crystal & space group & system & method & remark & result & expt. \\
\hline
Sn4GeSi3 & Cm & - & LDA & - & hole mass (harmonic mean over directions) 0.087 m_e; energy of mixing from Ge5Si3 and Sn5Si3 in the Cm structure 13.89 meV/atom & - \\
Ba4LiZn & P4/mmm & - & GGA-PBEsol & - & lowest optical phonon at the zone centre (negative if imaginary) 29.62 cm⁻¹; resistivity from phonons at 300 K (in the basal plane) 58.67 μΩ cm; resistivity from phonons at 300 K (along c) 183.5 μΩ cm; electron-phonon coupling constant λ 0.481; electrons' mean free path at 300 K 3.697 nm & - \\
Al4SbP3 & P21 & - & HSE06 & - & formation energy -0.41 eV/atom & - \\
Sc2BiLaO6 & Imm2 & - & GGA-PBEsol & - & hole mass (harmonic mean over directions) 2.524 m_e & - \\
Si5C3 & R3m & - & r²SCAN & - & lattice constant a 3.167 Å; lattice constant c 34.26 Å; density 2.954 g/cm³; mean distance to the nearest neighbour 1.887 Å; shortest distance from C to its first shell of neighbours 1.635 Å; longest distance from C to its first shell of neighbours 1.927 Å & - \\
GaInCdTe2S2 & P1 & - & GGA-PBEsol & doubtful & mean electronic relative permittivity 8.589; long-wavelength refractive index (mean over directions) 2.931 & - \\
Al4NP3 & P-4m2 & - & SG4 & - & volume 17.2 Å³/atom & - \\
AuIn4AlTe8 & P-42m & - & PET-OMAD-S (machine-learned potential) & - & shear modulus (Hill average) 13.80 GPa; Young's modulus (Hill average) 35.22 GPa; elastic constant C11 38.56 GPa; elastic constant C12 19.31 GPa; elastic constant C13 21.17 GPa; elastic constant C33 35.60 GPa & - \\
BiCaBaF & P4/nmm & - & PBEsol+D3 & - & formation energy -2.17 eV/atom & - \\
Nb2W2CN3 & P3m1 & - & PET-MAD-S 1.6 (machine-learned potential) & without LO-TO splitting & highest zone-center phonon 690 cm-1 & - \\
ruthenium & Fm-3m & - & r²SCAN & - & bulk modulus 335 GPa & Ru (P63/mmc): bulk modulus 320.8 GPa (300 K) \\
Bi3SbSe2Te4 & R3m & -1.5% strain applied along the [1-100] axis & rVV10 & - & volume 33.2 Å³/atom & - \\
Sc4OSe3 & Cmmm & in the unit cell of Sc4CSe3 & GGA-PBEsol & - & calculated band gap 0.00 eV & - \\
TlLiCd3O4 & Cm & - & r²SCAN & - & lowest optical phonon at the zone centre (negative if imaginary) -26.96 cm⁻¹ & - \\
lithium strontium orthosilicate & I-42m & - & GGA-PBEsol & - & formation energy -2.74 eV/atom & - \\
Ni3Ba2 & P-3m1 & - & OFR2 & doubtful & density of states within about 0.2 eV of the Fermi level 0.955 states/eV per atom & - \\
4H-silicon carbide & - & biaxially strained by -1.5% in the (10-10) plane & GFN1-xTB (tight binding) & - & energy relative to the unstrained cell 7.386 meV/atom; mean in-plane stress, positive in tension -7.095 GPa & - \\
HfZr3F8 & R3m & - & HSE06+D3 & - & calculated band gap 2.38 eV & - \\
Hg4Se2STe & Pm & - & Stillinger-Weber (force field) & - & bulk modulus 52 GPa & - \\
In4TeSe2S & Cm & -1.5% biaxial strain in the (100) plane & HSE06+D3(BJ) & - & volume 28.3 Å³/atom & - \\
ScYCTe & P-3m1 & - & PET-MAD-S 1.6 (machine-learned potential) & - & formation energy -1.09 eV/atom & - \\
TiZrHf2N4 & Pmm2 & - & GGA-PBEsol & - & lowest optical phonon at the zone centre (negative if imaginary) 117.3 cm⁻¹; electron-phonon coupling constant λ 0.759; electrons' mean free path at 300 K 4.363 nm & - \\
RhFe2V & I4/mmm & - & vdW-DF-cx+SOC & doubtful & density of states within about 0.2 eV of the Fermi level 1.213 states/eV per atom; largest spin moment on one atom 1.199 μB; largest orbital moment on one atom, in size 0.038 μB & - \\
Ga4TeS3 & P3m1 & biaxially strained by -0.75% in the (0001) plane & HSE06+D3(BJ) & - & calculated smallest direct gap 1.009 eV; mean in-plane stress, positive in tension -1.827 GPa; energy relative to the unstrained cell 1.087 meV/atom & - \\
ZrHfS4 & P-3m1 & - & rev-vdW-DF2 & - & volume 22.4 Å³/atom & - \\
ScYO2S & P4mm & - & rSCAN & - & calculated band gap 3.57 eV & - \\
Mn2SrSb2 & P-3m1 & biaxially strained by -2% in the (0001) plane & SevenNet-l3i5 (machine-learned potential) & not the ground state; without LO-TO splitting & highest zone-center phonon 138 cm-1 & - \\
Sn2GeSi & C2 & +2.4% strain applied along the [100] axis & r²SCAN & without LO-TO splitting & highest zone-center phonon 420 cm-1 & - \\
Ti3TeO5 & P31m & - & SCAN+rVV10 & - & volume 16.6 Å³/atom & - \\
SnSc3O & Pm-3m & - & HLE17 & - & density of states within about 0.2 eV of the Fermi level 1.104 states/eV per atom & - \\
K2Na2SnO4 & C2/m & - & SevenNet-l3i5+D3(BJ) (machine-learned potential) & - & formation energy -1.58 eV/atom & - \\
PtNa2O2 & P-3m1 & - & GGA-PBEsol & - & volume 16.2 Å³/atom & PtNa2O2 (Immm): volume 13.71 Å³/atom (diffraction) \\